Calculated properties

As measured, CdS (P63mc) has an electron affinity of 4.5 eV. The (110) surface of zinc-blende CdS in F-43m (8.2 Å film) was studied in r2SCAN, where its E_vac − E_CBM equals 4.17 eV.

The (11-20) face of BeZn₂S₂Se in #156 (5.6 Å film) was studied in GLLB-SC, where its calculated Eg equals 4.06 eV.

RhCo₄Ni₂ in #160 was studied in PBE, where its atomic volume equals 11.6 Å3/atom.

Within vdW-DF2, the (110) face of bcc K (14.8 Å film) is found to have a N(E) within ~0.2 eV of EF of 0.698 states/eV per atom.

TaW2MoN4 in P3m1 was studied in PET-MAD-S 1.6 (machine-learned potential), where its c44 equals 178.1 GPa.

A neutral S antisite on the Mg site (site 7 of 8) in MgS in #156 (64-atom cell) was studied in PBE, where its calculated largest eigenvalue gap in the neighborhood of the Fermi level equals 0.956 eV and its calculated HOMO-LUMO gap equals 0.956 eV.

Within PBE, the (001) face of Ba₂MnO₃ in #15 (6.3 Å film) (remark: not the ground state) is found to have an IP of 2.09 eV.

Zn₂SeTe in #160 was studied in PET-OMat-S+D3(BJ) (machine-learned potential), where its atomic volume equals 25.4 Å3/atom.

The (10-11) surface of Ti3O2 in R-3c (8.4 Å film) was studied in PBEsol, where its average distance from each atom to its closest neighbor equals 1.998 Å, its extent of the slab's atomic coordinates along the surface normal equals 7.308 Å and its minimum nearest-neighbour distance equals 1.907 Å.

When PtSi (Pnma) is measured, the formation enthalpy is -120 kJ/mol (298.15 K). Within LDA, orthorhombic PtSi is found to have an enthalpy of formation of -0.73 eV/atom.

CuAlTi2O6 in R3 was studied in PBEsol, where its lattice constant a equals 4.998 Å and its c equals 13.45 Å.

Within PBEsol, Br substituting for O (site 6 of 6) in MgZnO2 in P3m1 (1 in 18) (remark: doubtful) is found to have a ΔE_sub of 3.16 eV.